First-principles data

[r2SCAN] C3 Ga1 V4 (P63/mmc): cell length a = 2.916 Å, c-axis lattice parameter = 22.45 Å
[PBEsol] Fe1 Mn2 Mo1 O6 (R3) (remark: doubtful): cell length a = 4.936 Å, c-axis lattice parameter = 14.20 Å [experiment: a = 5.25, c = 13.835 Å (295 K)]
[r2SCAN] Be1 S2 Zn1 (I-42d), Cu-on-Zn substitution, substituted fraction x = 1/8: cell length a = 5.138 Å, c-axis lattice parameter = 10.13 Å, average bond length at the dopant site (4 nearest neighbors) = 2.295 Å, change in cell volume per atom = -0.599 %
[r2SCAN] C7 Ta4 Zr3 (C2/m), Sc-on-Zr substitution (site 1 of 2), substituted fraction x = 1/9: cell length a = 5.580 Å, b lattice parameter = 3.221 Å, c-axis lattice parameter = 18.54 Å, average bond length at the dopant site (6 nearest neighbors) = 2.326 Å, change in cell volume per atom = -0.244 %
[PBEsol] Al3 Cu1 Ir3 (Cm): cell length a = 4.794 Å, b lattice parameter = 2.761 Å, c-axis lattice parameter = 14.82 Å, D_calc = 12.28 g/cm^3, mean nearest-neighbor separation = 2.579 Å, average distance from Ir to its 12 nearest neighbors = 2.702 Å
[r2SCAN] Zr2Si (dizirconium silicide) (I4/mcm), Rh-on-Zr substitution, substituted fraction x = 1/16: cell length a = 6.541 Å, c-axis lattice parameter = 5.312 Å, average bond length at the dopant site (15 nearest neighbors) = 3.161 Å, change in cell volume per atom = -2.389 %
[r2SCAN] Sr8Pd5Au (I-4), Ag substituting for Pd (site 1 of 2), 10% Ag: cell length a = 9.485 Å, c-axis lattice parameter = 9.407 Å, average bond length at the dopant site (8 nearest neighbors) = 3.342 Å, change in cell volume per atom = 1.443 %
[r2SCAN] ZnO (zinc(II) oxide) (P3m1), Al-on-Zn substitution (site 4 of 5), substituted fraction x = 1/15: cell length a = 3.223 Å, c-axis lattice parameter = 13.11 Å, average bond length at the dopant site (4 nearest neighbors) = 1.795 Å, change in cell volume per atom = -0.080 %
[r2SCAN] Ca1 Co1 P2 Rh1 (I-4m2): cell length a = 3.963 Å, c-axis lattice parameter = 9.543 Å
[r2SCAN] Cu2 In1 Ir1 Sc4 (R-3m): cell length a = 4.686 Å, c-axis lattice parameter = 23.04 Å, D_calc = 6.981 g/cm^3, mean nearest-neighbor separation = 2.766 Å, minimum nearest-neighbour distance = 2.667 Å
[r2SCAN] hexagonal yttrium disilicide, Al-on-Si substitution, substituted fraction x = 1/24: cell length a = 4.077 Å, c-axis lattice parameter = 3.995 Å, average bond length at the dopant site (3 nearest neighbors) = 2.390 Å, change in cell volume per atom = 0.519 %
[r2SCAN] CdHg7Te8 (Cm), Se substituting for Te (site 3 of 8), 1 in 24: cell length a = 8.029 Å, b lattice parameter = 4.636 Å, c-axis lattice parameter = 30.40 Å, average bond length at the dopant site (4 nearest neighbors) = 2.715 Å, change in cell volume per atom = -0.730 %
[PBEsol] Co1 Ni2 (I4/mmm), Fe-on-Co substitution, substituted fraction x = 1/9: cell length a = 2.442 Å, c-axis lattice parameter = 10.46 Å, average bond length at the dopant site (12 nearest neighbors) = 2.446 Å, change in cell volume per atom = 0.278 %
[r2SCAN] Al3 Ba1 Pd2 (Cmcm), Au-on-Pd substitution, substituted fraction x = 1/8: cell length a = 10.92 Å, b lattice parameter = 8.118 Å, c-axis lattice parameter = 5.509 Å, average bond length at the dopant site (8 nearest neighbors) = 2.676 Å, change in cell volume per atom = 0.646 %
[r2SCAN] YScSb2 (R-3m): cell length a = 4.278 Å, c-axis lattice parameter = 20.92 Å
[r2SCAN] Ba1 Pd8 Pt4 (C2/m): cell length a = 10.59 Å, b lattice parameter = 9.183 Å, c-axis lattice parameter = 5.284 Å